DFT results

We ran r²SCAN on Be5Fe (F-43m) (spins alternating (001) planes) and found that its volume is 8.5 Å³ per atom.
When CaF2-type PtAl2 is calculated with GGA-PBEsol, the volume is 17.0 Å³ per atom. Measurements on it find a volume of 17.20 Å³/atom (diffraction).
We ran MACE-MPA-0 (machine-learned potential) on MgVO3 (Cmcm) (+1.6% biaxial strain in the (100) plane) and found that its volume is 15.0 Å³ per atom. Experimentally, unstrained MgVO3 (Cmmm) has a volume of 13.88 Å³/atom (diffraction).
When TaRu2 (P6422) (at 4 GPa) is calculated with GGA-PBEsol, the volume is 14.8 Å³ per atom.
We ran GGA-PBEsol on TaW4Cr4 (I4/mmm) (+2% biaxial strain in the (001) plane) and found that its volume is 14.3 Å³ per atom.
When Y4RuNi3 (I4/mmm) (+0.75% biaxial strain in the (001) plane) is calculated with GGA-PBEsol, the volume is 18.8 Å³ per atom.
We ran r²SCAN on CuHgF5 (C2/m) (remark: doubtful) and found that its volume is 13.4 Å³ per atom.
When V3Cr3Ge2 (R32) is calculated with r²SCAN, the volume is 12.4 Å³ per atom.
We ran rSCAN on Al6NP4As (P3m1) (at 6 GPa) and found that its volume is 18.0 Å³ per atom.
When YRhP (I41md) is calculated with GGA-PBEsol, the volume is 18.0 Å³ per atom.
We ran rVV10 on C6H12Te2 (P-1) and found that its volume is 11.2 Å³ per atom.
When A15 W is calculated with GGA-PBEsol, the volume is 16.0 Å³ per atom. When W (Pm-3n) is measured, the volume is 16.42 Å³/atom (diffraction).